Calculated properties

IrCo2Sb (I-4m2, #119) was studied in r²SCAN, where its net magnetic moment equals 0.61 μB per atom.

PtPdMg2 (P4/mmm, #123) was studied in r²SCAN, where its net magnetic moment equals 0.00 μB per atom.

InZrRuO6 (P312) was studied in r2SCAN+U, where its net magnetic moment equals 0.00 μB per atom.

Within r²SCAN, Mg2CaP2 (P-3m1, #164) is found to have a net magnetic moment of 0.00 μB per atom.

BaCoInO4 (P1) was studied in r2SCAN+U (remark: the magnetic order is undecided), where its net magnetic moment equals 0.19 μB per atom.

ZrTi3TaN5 (R3m) was studied in r²SCAN, where its net magnetic moment equals 0.00 μB per atom.

Within r²SCAN, MnNaP (R-3m, #166) is found to have a net magnetic moment of 0.00 μB per atom.

ZrCoGe (P-62m) was studied in r²SCAN, where its net magnetic moment equals 0.00 μB per atom.

FeV (Pm-3m, #221) was studied in r²SCAN, where its net magnetic moment equals 0.41 μB per atom. When FeV (Pm-3m) is measured, the saturation moment per atom is 0.41 μB (saturation magnetisation).

Within r²SCAN, GeW2O6 (P2_1/c, #14) is found to have a net magnetic moment of 0.00 μB per atom.

Li2InAlGe2 (P-4m2) was studied in r²SCAN, where its net magnetic moment equals 0.00 μB per atom.

MoNb2Ba2KO9 (Cmcm, #63) was studied in r²SCAN, where its net magnetic moment equals 0.00 μB per atom.

Pd2Au2MoTe5 (P-1) was studied in r2SCAN+rVV10, where its net magnetic moment equals 0.00 μB per atom.

SnCu2O5 (Cmcm, #63) was studied in r2SCAN+rVV10, where its net magnetic moment equals 0.00 μB per atom.

Within r2SCAN+U+rVV10, TaFe3O7 (C2/m, #12) (remark: the magnetic order is undecided) is found to have a net magnetic moment of 0.45 μB per atom.

FeP3N6 (P4_32_12, #96) was studied in r2SCAN+rVV10, where its net magnetic moment equals 0.00 μB per atom.